{"formula": "rhombohedral Hg2AsBr", "sg": "R3m, no. 160", "xc": "SevenNet-0 (machine-learned potential)", "lowest optical phonon at the zone centre (negative if imaginary) [cm⁻¹]": 21.34}
{"formula": "monoclinic RuCo3Si8", "sg": "C2/m, no. 12", "case": "at 5 GPa", "xc": "PBE", "lattice constant a [Å]": 12.67, "lattice constant b [Å]": 3.776, "lattice constant c [Å]": 6.655, "density [g/cm³]": 5.296, "mean distance to the nearest neighbour [Å]": 2.310, "shortest distance from Ru to its first shell of neighbours [Å]": 2.418}
{"formula": "rhombohedral K4BeP2", "sg": "R-3m, no. 166", "xc": "HSE06@PBE", "theoretical smallest direct gap [eV]": 1.947}
{"formula": "ScLaBiFeO6", "sg": "R3", "case": "+1.5% uniaxial strain along [0001], other dimensions held", "xc": "r2SCAN", "remark": "not the ground state", "net magnetic moment [μB per atom]": 0.50}
{"formula": "Sc2AlN3", "sg": "Immm", "case": "+6.75% shear strain between [001] and [100]", "xc": "GW (G₀W₀@PBE)", "theoretical band gap [eV]": 1.41}
{"formula": "cubic Ni4N", "xc": "PBEsol", "volume [Å³ per atom]": 9.9}
{"formula": "hexagonal TiCo6Ge6", "sg": "P6/mmm, no. 191", "case": "-2.4% isotropic strain within the (11-20) plane", "xc": "PBEsol", "remark": "doubtful", "energy relative to the unstrained cell [meV/atom]": 21.18}
{"formula": "LaMn2Ge2", "sg": "I4/mmm", "case": "-4.5% biaxial strain in the (001) plane", "xc": "PBE", "net magnetic moment [μB per atom]": 0.81, "lab value": "unstrained LaMn2Ge2 (I4/mmm): saturation moment per atom = 0.62 μB (single crystal, 0 K, magnetization)"}
{"formula": "tetragonal CuZrWO6", "sg": "P42nm, no. 102", "case": "+2% isotropic strain within the (110) plane", "xc": "PET-OMat-S (machine-learned potential)", "energy relative to the unstrained cell [meV/atom]": 6.143, "mean in-plane stress, positive in tension [GPa]": 4.485}
{"formula": "YAl3O6", "sg": "R3", "xc": "MACE-MPA-0 (machine-learned potential)", "shear modulus (Hill average) [GPa]": 97.02, "Young's modulus (Hill average) [GPa]": 247.6, "elastic constant C11 [GPa]": 359.4, "elastic constant C12 [GPa]": 151.3, "elastic constant C13 [GPa]": 91.15, "elastic constant C33 [GPa]": 294.1}
{"formula": "cubic MoO3", "sg": "Pm-3m, no. 221", "case": "using the OsO3 cell parameters", "xc": "PET-MAD-S 1.6 (machine-learned potential)", "shear modulus (Hill average) [GPa]": 122.0, "Young's modulus (Hill average) [GPa]": 315.9, "elastic constant C11 [GPa]": 661.1, "elastic constant C12 [GPa]": 53.52, "elastic constant C44 [GPa]": 59.04, "Poisson's ratio (Hill average)": 0.294}
{"formula": "CdPbO2", "case": "sheet", "xc": "PBEsol", "electron affinity [eV]": 2.43}
{"formula": "rhombohedral ScSbSe2Te", "sg": "R3m, no. 160", "xc": "PET-OMat-S+D3(BJ) (machine-learned potential)", "remark": "without LO-TO splitting", "highest zone-center phonon frequency [cm⁻¹]": 249}
{"formula": "monoclinic Li3Co2VO6", "sg": "C2/m, no. 12", "case": "uniaxial [010] strain of -1%", "xc": "SevenNet-l3i5 (machine-learned potential)", "volume [Å³ per atom]": 8.7}
{"formula": "tetragonal perovskite BaTiO3", "case": "-1% isotropic strain within the (100) plane", "xc": "PBEsol", "lowest optical phonon at the zone centre (negative if imaginary) [cm⁻¹]": -162.2, "mean electronic relative permittivity": 6.320, "long-wavelength refractive index (mean over directions)": 2.514, "lab value": "unstrained BaTiO3 (P4mm): refractive index = 2.4 (average index); unstrained BaTiO3 (tetragonal perovskite, P4mm): electronic permittivity = 5.3 (single crystal, ellipsometry)"}
{"formula": "Zn4Te2SSe", "sg": "Amm2", "case": "at 2 GPa", "xc": "PBEsol", "hole mass (harmonic mean over directions) [m_e]": 0.213}
{"formula": "orthorhombic TiZr2TaSi4", "sg": "Pmm2, no. 25", "case": "uniaxial [010] strain of +1.6%", "xc": "PBE", "lattice constant a [Å]": 3.725, "lattice constant b [Å]": 7.724, "lattice constant c [Å]": 4.647, "density [g/cm³]": 6.503, "mean distance to the nearest neighbour [Å]": 2.648, "shortest distance from Si to its first shell of neighbours [Å]": 2.598}
{"formula": "alpha-LiAlO2", "case": "+1.5% isotropic strain within the (0001) plane", "xc": "PBE+D4", "hole mass (harmonic mean over directions) [m_e]": 1.761, "energy relative to the unstrained cell [meV/atom]": 5.410, "mean in-plane stress, positive in tension [GPa]": 6.914}
{"formula": "tetragonal La2Rh2Cd", "sg": "P4/mbm, no. 127", "xc": "PET-OMAD-S (machine-learned potential)", "formation energy [eV per atom]": -0.64}
{"formula": "orthorhombic Mo2CoNi", "sg": "Pmmm, no. 47", "xc": "PBE", "density of states within about 0.2 eV of the Fermi level [states/eV per atom]": 0.841, "mean Fermi velocity [10⁵ m/s]": 3.488}
{"formula": "monoclinic Ca3MnO4", "sg": "C2/m, no. 12", "case": "+0.5% isotropic strain within the (010) plane", "xc": "PET-OMat-S+D3(BJ) (machine-learned potential)", "energy relative to the unstrained cell [meV/atom]": 0.457, "mean in-plane stress, positive in tension [GPa]": 1.117}
{"formula": "rhombohedral TiOF", "sg": "R-3m, no. 166", "case": "+0.5% isotropic strain within the (0001) plane", "xc": "PET-OMat-S (machine-learned potential)", "volume [Å³ per atom]": 10.5}
{"formula": "wurtzite AlSb", "case": "under biaxial strain of +2.25% in the (0001) plane, other dimensions fixed", "xc": "MS2", "hole mass (harmonic mean over directions) [m_e]": 0.231, "energy relative to the unstrained cell [meV/atom]": 12.51, "mean in-plane stress, positive in tension [GPa]": 2.910, "lab value": "unstrained AlSb (zincblende, F-43m): hole mass = 0.4 m_e (300 K)"}
{"formula": "tetragonal EuNi2GaSi", "sg": "I4mm, no. 107", "xc": "PET-OMat-S (machine-learned potential)", "formation energy [eV per atom]": -0.58}
{"formula": "monoclinic Li4Cl3Br", "sg": "C2/m, no. 12", "case": "-1.2% isotropic strain within the (010) plane", "xc": "PBE0@PBE", "theoretical smallest direct gap [eV]": 7.809}
{"formula": "tetragonal ScInN2", "sg": "P4/mmm, no. 123", "xc": "PBE", "mean electron effective mass [electron masses]": 0.09}
{"formula": "Ba3SrNb2O9", "sg": "P-3m1", "case": "-2% uniaxial strain along [0001]", "xc": "AM05", "theoretical band gap [eV]": 2.92}
{"formula": "hexagonal Fe7Al2Ga2", "sg": "P-6m2, no. 187", "xc": "MACE-MPA-0 (machine-learned potential)", "volume [Å³ per atom]": 13.0}
{"formula": "tetragonal H2O", "sg": "P42nm, no. 102", "case": "uniaxial [001] strain of +3.6%", "xc": "r²SCAN+D3(BJ)", "remark": "doubtful", "volume [Å³ per atom]": 6.0, "lab value": "unstrained H2O (R-3): volume = 8.32 Å³/atom (diffraction)"}
{"formula": "rhombohedral LaYAlScO6", "sg": "R3, no. 146", "xc": "HSE06", "theoretical smallest direct gap [eV]": 5.617}
{"formula": "kyanite (Al2SiO5)", "xc": "rigid-ion Morse (force field)", "volume [Å³ per atom]": 9.1, "lab value": "volume = 9.17 Å³/atom (diffraction)"}
{"formula": "tetragonal CuMnP", "sg": "P4/nmm, no. 129", "case": "uniaxial [100] strain of -2.4%", "xc": "PBE", "volume [Å³ per atom]": 12.4}